{"formula": "HfZrAu4", "sg": "#123", "xc": "Meep, on r2SCAN", "wire-grid polarizer extinction ratio at 248 nm [dB]": 39.1, "wire-grid polarizer transmittance at 248 nm [%]": 42}
{"formula": "ErScZr2Ru4", "sg": "#123", "case": "(101) facet", "xc": "r2SCAN", "surface energy per unit area [J/m2]": 2.3}
{"formula": "VBO4", "sg": "I-4", "case": "temperature: 300", "xc": "Boltzmann equation in the hybrid HSE06", "HSE06-BTE average phonon linewidth normalized by frequency at room temperature [%]": 15.80}
{"formula": "Bi12GeO20", "sg": "#197", "case": "wavelength: 248, thickness: 2000, diameter: 50, bias: 3, gap: HSE06, bands: semilocal", "xc": "a photodiode's simulation (drift-diffusion, with HSE06's gap and AMSET on r2SCAN's bands)", "photodiode f_3dB [GHz]": 0.86, "quantum efficiency at a wavelength of 248 nm [%]": 100, "η × f_3dB [GHz]": 0.86, "photodiode saturation current density [A/cm²]": 155.8}
{"formula": "Li3YN2", "sg": "#206", "xc": "HSE06", "calculated Eg [eV]": 3.0}
{"formula": "ZnBeTe2", "sg": "P-4m2", "case": "temperature: 300", "xc": "Boltzmann equation in PET-MAD, on a structure that the potential relaxed and DFT didn't", "isotropic average of the lattice thermal conductivity κl at room temperature from MLP-based BTE calculations [W/m·K]": 17.49, "κL,avg (300 K, isotopically pure, BTE, MLIP) [W/m·K]": 19.33, "average phonon broadening relative to mode frequency at room temperature from the BTE with a machine-learning force field [%]": 0.72, "off-diagonal share of the lattice thermal conductivity at room temperature in an MLIP-based BTE calculation [%]": 1.20, "four-phonon scattering fraction for heat-carrying phonons at room temperature (BTE, MLIP) [%]": 11.0, "phonon mean-free-path at a normalised accumulated thermal conductivity of 0.5 at room temperature (Peierls–Boltzmann equation, ML interatomic potential) [nm]": 231.5}
{"formula": "BiTe2", "sg": "#12", "xc": "r2SCAN+rVV10", "modulus of rigidity (G) [GPa]": 11, "modulus of elasticity in tension [GPa]": 28}
{"formula": "Zn2BiSb3", "sg": "#14", "xc": "Boltzmann equation in r2SCAN", "off-diagonal fraction κOD/κL at room temperature (BTE, r2SCAN) [%]": 2.32, "κL anisotropy (max/min) at room temperature from the r²SCAN phonon BTE": 1.90, "minimum over directions of the lattice thermal conductivity κl at room temperature from r2SCAN Boltzmann transport [W/m·K]": 3.21, "mean relative phonon linewidth at room temperature (BTE, r2SCAN) [%]": 1.25, "average κL at room temperature (BTE, r2SCAN) [W/m·K]": 4.34}
{"formula": "Sr2RhVO6", "sg": "#87", "xc": "r2SCAN", "formation energy from the elements [eV per atom]": -2.5}
{"formula": "CrMn4Cu2Al5Si6", "sg": "#99", "xc": "r2SCAN", "modulus of rigidity (G) [GPa]": 136, "modulus of elasticity in tension [GPa]": 327}
{"formula": "Pd3ThSe4", "sg": "#223", "xc": "r2SCAN", "mean atomic volume [A^3/atom]": 22}
{"formula": "Sc4Si7", "sg": "#187", "case": "wavelength: 633, thickness: 10", "xc": "PBEsol, for the best-conducting or the mean polarisation", "remark": "above a zero of ε1 at 3.09 eV that is too damped to count", "energy of the lowest-lying plasmon mode for the most conducting or the mean polarization [eV]": 16.61}
{"formula": "Y6Bi5Te7", "sg": "#25", "xc": "r2SCAN+rVV10", "magnetic moment per atom [μ_B/atom]": 0.0}
{"formula": "Cu3ZnTe4", "sg": "#121", "xc": "r2SCAN", "mean atomic volume [A^3/atom]": 26}
{"formula": "HfGeTe4", "sg": "#8", "case": "temperature: 300", "xc": "Boltzmann equation in r2SCAN+rVV10", "mean relative phonon linewidth at room temperature (dispersion-corrected r2SCAN) [%]": 1.3, "off-diagonal fraction κOD/κL at room temperature (BTE, r2SCAN) [%]": 3.15}
{"formula": "ScS", "sg": "#187", "case": "spin-orbit: if heavy", "experimental value": "ScS (Fm-3m): superconducting temperature = 4.8 K (by specific heat, on a polycrystal)", "xc": "isotropic Eliashberg theory in r2SCAN", "isotropic Migdal–Eliashberg critical temperature [K]": 2.2}
{"formula": "Cs2HgGe", "sg": "#63", "xc": "r2SCAN", "mean atomic volume [A^3/atom]": 41}
{"formula": "Sc2HfB4N", "sg": "#166", "case": "(01-15) facet", "xc": "r2SCAN", "WF [eV]": 3.5}
{"formula": "Cs2Hg2CdGeTe6", "sg": "#15", "xc": "r2SCAN+rVV10", "mean atomic volume [A^3/atom]": 39}
{"formula": "TiNb2C3", "sg": "#164", "xc": "r2SCAN", "mean atomic volume [A^3/atom]": 11}
{"formula": "Ba9Pb16Zr6Ti2O25Se2S14", "sg": "#42", "xc": "r2SCAN", "formation energy from the elements [eV per atom]": -2.3}
{"formula": "TiO(SeO3)", "sg": "#7", "xc": "r2SCAN+rVV10", "mean atomic volume [A^3/atom]": 13}
{"formula": "wulfenite (PbMoO4)", "sg": "#88", "xc": "r2SCAN", "magnetic moment per atom [μ_B/atom]": 0.0}
{"formula": "SbSe", "sg": "#11", "xc": "r2SCAN+rVV10", "formation energy from the elements [eV per atom]": -0.2}